{"compound": "Ca2Mn3AgGe4", "space_group": "C222", "method": "LDA", "magnetic moment per atom [μB/atom]": 1.07}
{"compound": "Mg₂CaEuBa₂", "space_group": "I4/mmm", "method": "PBEsol", "remark": "not the ground state", "magnetic moment per atom [μB/atom]": 1.29}
{"compound": "Ca2CoNiIn4", "space_group": "Amm2", "system": "on the lattice of Ca2NiAuIn4", "method": "PBEsol", "magnetic moment per atom [μB/atom]": 0.05}
{"compound": "AuRh", "space_group": "P-6m2", "method": "r2SCAN+rVV10", "magnetic moment per atom [μB/atom]": 0.52}
{"compound": "RhMn₃", "space_group": "Pm-3m", "system": "under biaxial strain of +0.75% in the (001) plane", "method": "LDA (VWN)", "magnetic moment per atom [μB/atom]": 0.00}
{"compound": "Ba2Cu2MnO2Se2", "space_group": "I4/mmm", "method": "SCAN+rVV10", "magnetic moment per atom [μB/atom]": 0.55}
{"compound": "CoAlGe", "space_group": "P4/nmm", "system": "+1% biaxial strain in the (110) plane", "method": "LDA", "magnetic moment per atom [μB/atom]": 0.12}
{"compound": "Bi₂TmO₄Br", "space_group": "P4/mmm", "system": "under biaxial strain of +0.75% in the (001) plane", "method": "v2-sregTM", "magnetic moment per atom [μB/atom]": 0.25}
{"compound": "CaCo2B2N", "space_group": "I4/mmm", "method": "HSE06", "remark": "doubtful: the cell isn't fully relaxed", "magnetic moment per atom [μB/atom]": 0.56}
{"compound": "hexagonal Mn3Sn", "space_group": "P63/mmc", "method": "SCAN", "magnetic moment per atom [μB/atom]": 2.82}
{"compound": "Ni₂Co", "space_group": "I4/mmm", "system": "under biaxial strain of -0.5% in the (001) plane", "method": "r²SCAN", "magnetic moment per atom [μB/atom]": 1.08}
{"compound": "ordered MnFeHf₀.₅Zr₀.₅Si₂", "space_group": "C222", "system": "+3.6% shear deformation between [010] and [001]", "method": "PBEsol", "magnetic moment per atom [μB/atom]": 0.59}
{"compound": "SrVO2", "space_group": "R-3m", "system": "on the lattice of CaVO2", "method": "PBEsol+SOC", "magnetic moment per atom [μB/atom]": 0.65}
{"compound": "ReNb2S2Se4", "space_group": "P3m1", "method": "r²SCAN", "magnetic moment per atom [μB/atom]": 0.12}
{"compound": "L10 iron platinum", "space_group": "P4/mmm", "system": "under an applied pressure of 6 GPa", "method": "WC", "magnetic moment per atom [μB/atom]": 1.61, "measured": "FePt (P4/mmm) at ambient pressure: net moment 1.7 μB/atom"}
{"compound": "NiTlF₆", "space_group": "R-3", "method": "AM05", "magnetic moment per atom [μB/atom]": 0.12}
{"compound": "CoCu2In2", "space_group": "P3m1", "method": "WC", "remark": "doubtful", "magnetic moment per atom [μB/atom]": 0.09}
{"compound": "CuGdO₂", "space_group": "P6₃/mmc", "system": "under biaxial strain of -1% in the (0001) plane", "method": "r²SCAN", "magnetic moment per atom [μB/atom]": 1.75}
{"compound": "CuAl2-type iron digermanide", "system": "under an applied pressure of 3 GPa", "method": "PBEsol", "magnetic moment per atom [μB/atom]": 0.34}
{"compound": "PtCo3Ge2", "space_group": "P4mm", "method": "PBEsol", "magnetic moment per atom [μB/atom]": 0.43}
{"compound": "ScSbCo₂O₆", "space_group": "R3", "method": "HSE06", "remark": "not the ground state", "magnetic moment per atom [μB/atom]": 0.60}
{"compound": "Ag₄TiSc", "space_group": "P4/mmm", "method": "r²SCAN", "magnetic moment per atom [μB/atom]": 0.13}
{"compound": "SnAlCo₂Fe₈", "space_group": "I4/mmm", "method": "HSEsol", "magnetic moment per atom [μB/atom]": 2.19}
{"compound": "MoTi₂TaP₄", "space_group": "Pmm2", "method": "r2SCAN+D3(BJ)-ATM", "magnetic moment per atom [μB/atom]": 0.11}
{"compound": "copper metastannate (CuSnO₃)", "space_group": "Pmma", "method": "rVV10", "magnetic moment per atom [μB/atom]": 0.20}
{"compound": "VAu5", "space_group": "P2/m", "method": "optB88-vdW", "magnetic moment per atom [μB/atom]": 0.00}
{"compound": "Ir₉Fe₂Cr", "space_group": "P-3m1", "method": "BLYP", "magnetic moment per atom [μB/atom]": 0.57}
{"compound": "CrNi2", "space_group": "P63/mmc", "system": "on the lattice of CrRh2", "method": "PBEsol", "magnetic moment per atom [μB/atom]": 0.26}
{"compound": "zinc blende manganese monotelluride", "method": "WC", "remark": "not the ground state", "magnetic moment per atom [μB/atom]": 2.48}
{"compound": "Ir₃Fe", "space_group": "P4/mmm", "method": "r²SCAN", "magnetic moment per atom [μB/atom]": 0.00}
{"compound": "RuPt3Ni2", "space_group": "P3m1", "method": "PBEsol", "magnetic moment per atom [μB/atom]": 0.31}
{"compound": "L12-ordered Pt₃Cr", "method": "optB88-vdW+SOC", "magnetic moment per atom [μB/atom]": 0.66, "measured": "net moment 0.63 μB/atom (from the magnetisation, on an annealed alloy)"}